Computed values

1. V3Mn (#65): AM05 volume 12 Å3/atom
2. BeCd3Se2Te2 (Cmm2): DFT-r2SCAN (remark: doubtful) hole conductivity effective mass (directional harmonic mean) 0.576 m0
3. AlCu (P6/mmm), +2.4% uniaxial strain along [1-100]: HSEsol lowest optical phonon frequency at Γ (imaginary shown as negative) 75.70 cm⁻¹
4. AlB5N6 (#156), at 5 GPa: DFT-r2SCAN lowest optical phonon frequency at Γ (imaginary shown as negative) 162.5 cm⁻¹, directionally averaged lattice thermal conductivity κ_L at 300 K 235.0 W m-1 K-1, lattice thermal conductivity perpendicular to the c axis at 300 K 303.5 W m-1 K-1, isotopically pure lattice thermal conductivity κ_pure at 300 K, averaged over x, y and z 297.6 W m-1 K-1
5. ZnSiN2 (zinc silicon nitride) (#160), at 5 GPa: r2SCAN+rVV10 theoretical minimum direct band gap 1.235 eV
6. LaPdIn2Si (#44): DFT-HSE06 (remark: without LO-TO splitting) maximum zone-center phonon frequency (no LO-TO splitting) 324 cm⁻¹
7. Ba4SbICl4 (#8): DFT-HSE06 theoretical band-gap energy 2.3 eV
8. tetragonal TiIr: MS-B86bl theoretical band-gap energy 0.0 eV; vs measured: TiIr (phase not stated): band gap 0 eV (a metal, no gap)
9. BaNi2Pb2O7 (#139), on the lattice of BaNi2Sn2O7: DFT-PBEsol density of states within about 0.4 eV of the Fermi energy 0.286 states/eV per atom, spin polarization P close to the Fermi level 8.98 %, maximum atom-resolved spin moment 1.403 μB
10. LaLu2In (#123): DFT-PBEsol formation enthalpy -0.2 eV per atom
11. BiTeF (#156): HLE16 theoretical minimum direct band gap 1.723 eV
12. TlMgInI2Br4 (#5): DFT-r2SCAN a 7.178 Å, lattice parameter b 12.24 Å, c 7.448 Å, calculated density 4.660 g cm⁻³, average distance from each atom to its closest neighbor 2.794 Å, conventional unit-cell parameter β 93.03 degrees
13. rock-salt GaTe (Fm-3m), -3% uniaxial strain along [111]: DFT (LDA) lowest optical phonon frequency at Γ (imaginary shown as negative) 92.61 cm⁻¹
14. bcc platinum: PET-OMAD-S (machine-learned potential) energy relative to fcc 111.4 meV per atom
15. Ba3SrNb2O9 (#164), -4.5% biaxial strain in the (10-10) plane, other dimensions held: DFT-HSE06 theoretical minimum direct band gap 4.636 eV, energy difference ΔE with respect to the unstrained lattice 50.62 meV per atom, average in-plane stress (tensile positive) -13.34 GPa
16. Sr2CaWO6 (#12): DFT-HSE06 bulk modulus K 124 GPa
17. TaW5 (#65), at 1.5 GPa: DFT-r2SCAN volume 16 Å3/atom
18. GaAl4PAs4 (#44), at 3 GPa: GFN1-xTB (tight binding) volume 21 Å3/atom
19. CdLuAlSe3Te (#1): DFT-r2SCAN calculated density 5.271 g cm⁻³, average distance from each atom to its closest neighbor 2.509 Å, a 5.879 Å, lattice parameter b 5.924 Å, c 7.373 Å, Lu-site bond length averaged over the 4 nearest neighbours 2.731 Å
20. Mo2IrNiCu2Al2 (#115): DFT-PBEsol bulk modulus K 212 GPa
21. SrMg4O5 (#12): DFT-r2SCAN calculated density 3.908 g cm⁻³, average distance from each atom to its closest neighbor 2.108 Å, a 10.15 Å, lattice parameter b 3.061 Å, c 8.055 Å, conventional unit-cell parameter β 115.9 degrees
22. wurtzite CdSe (P63mc): bond-order (force field) volume 28 Å3/atom; vs measured: volume 28.05 Å³/atom (diffraction)
23. WPd2 (#71), +3% biaxial strain in the (001) plane, other dimensions held: DFT-PBEsol density of states within about 0.2 eV of the Fermi energy 0.603 states/eV per atom, ⟨v_F⟩ 4.868 10⁵ m/s, energy difference ΔE with respect to the unstrained lattice 48.22 meV per atom, average in-plane stress (tensile positive) 16.24 GPa
24. monoclinic Cu2SiS3 (Cc), +3% biaxial strain in the (001) plane: DFT-HSE06 theoretical minimum direct band gap 2.388 eV; vs measured: unstrained Cu2SiS3 (Cc): band gap 2.56 eV (powder)